Ag2MgGeTe4 (I-42m); HSE; hole Fermi surface complexity factor (HSE06): 0.7; minimum effective mass of holes over all directions at the HSE06 level: 0.42 m_0; largest eigenvalue of the HSE06 hole effective mass tensor: 0.60 m_0; smallest HSE06-calculated vertical energy distance from the hole band to the next band near the VB edge: 0.11 eV; assured valence-band Fermi surface complexity factor Nv*K* from HSE06: 0.7; assured hole density-of-states effective mass (HSE06): 0.36 m_0
Hf4Zn2O (C2/m); r²SCAN; crystallographic density Dx: 12.16 g/cm³; signed distance to the hull of all other phases (positive above): 45 meV atom⁻¹; crystal binding energy relative to isolated atoms: 5.40 eV/atom; DOS at EF: 0.63 per eV per atom
HfNbB3 (Cmcm, no. 63), (0 1 0) surface, slab: large; RPBE; DFT-RPBE adsorption energy E_ads of H: -0.87 eV; adsorption energy of OH calculated with the RPBE functional: -1.682 eV; H adsorption energy minus OH adsorption energy (RPBE): 0.81 eV
Zr2Al3C4 (P63/mmc, no. 194), isolated As solute atom; r²SCAN; E_sol(As_C): 0.56 eV; E_sol(As_C) at the solubility limit: 1.67 eV; volume change per As atom substituting for C: 14.7 Å³
Ni2GeO4 (Fd-3m, no. 227), (3 1 0) surface; r2SCAN+U+rVV10; surface formation energy: 2.2 J/m2
ordered Mg0.25Cd0.75Te (Amm2, no. 38), Sb_Te center; the study of a defect (r2SCAN+rVV10, against HSE06's band edges, with one trapped carrier's self-interaction removed); formation energy of the defect with the Fermi level at mid-gap, under growth conditions that favour it: 0.75 eV
LiPdAl2 (Fm-3m), (111) surface; GGA-PBEsol; E_vac − EF: 3.4 eV
HfCuGe (Pnma, no. 62), (0 0 1) surface; r²SCAN; surface formation energy: 1.8 J/m2
SrP (P-62m, no. 189); r²SCAN; crystallographic density Dx: 3.46 g/cm³; signed distance to the hull of all other phases (positive above): -26 meV atom⁻¹; crystal binding energy relative to isolated atoms: 3.84 eV/atom
ordered Mg0.25Hg0.75Se (P-43m, no. 215); the study of doping limits (r2SCAN+rVV10, against HSE06's band edges); E_CBM − E_pin for n-type doping: -0.57 eV; VBM-referenced Fermi energy at the hole-doping limit: 0.08 eV
MgAl2O4 spinel, (1 0 0) surface; r2SCAN+rVV10; surface formation energy: 1.6 J/m2; vs observed: MgAl2O4 (spinel, Fd-3m): mean surface energy = 1.8 J/m² (surface enthalpy, average over faces, derived indirectly, oxide melt solution calorimetry)
Ti2AlO (P63/mmc, no. 194); r²SCAN; lowest energy change on exchanging the positions of two dissimilar atoms: 1.62 eV
AlSi28C3 (I-43m, no. 217); B3LYP; ΔHf: 0.2 eV/atom
Ni3RuGe2 (Pmc21, no. 26), (1 3 0) surface, nonmagnetic calculation; r²SCAN; E_vac − EF: 4.8 eV
YZr4N4 (C2/m, no. 12), (3 1 -2) surface, slab: large; BEEF-vdW, on RPBE's structures; E_ads(H) from BEEF-vdW: -0.66 eV
Nd2InTe (R-3m, no. 166); r²SCAN; crystallographic density Dx: 6.77 g/cm³; signed distance to the hull of all other phases (positive above): 80 meV atom⁻¹; DOS at EF: 0.47 per eV per atom
Zr4ZnGa3 (Pmm2); r²SCAN; magnetic moment: 0.0 μ_B/atom
MnCo3Ge2 (P-3m1, no. 164), elements: metals; r²SCAN; lowest energy change on exchanging the positions of two dissimilar atoms: 0.99 eV
SrMnGe2O6 (C2/c), neutral O vacancy; r2SCAN+U; total magnetic moment change ΔM upon vacancy formation: 0.00 μB
BiCd24Be7Se32 (P-43m, no. 215); GGA-PBEsol; ΔHf: -0.6 eV/atom
cubic Mg3Sb2, neutral Vac_Mg center, Mg-rich regime; r2SCAN+rVV10; defect formation enthalpy ΔHf: 2.9 eV
La24In7BO48 (Cm, no. 8); r2SCANh; volume: 16 A^3/atom
Cd8Si8Sb15P (C2); HSEsol; calculated VBM–CBM gap: 1.0 eV
PtTe2 (P-3m1); r2SCAN+rVV10; ΔHf: -0.4 eV/atom; vs observed: formation enthalpy = -81 kJ/mol (powder, 298.15 K, calorimetry)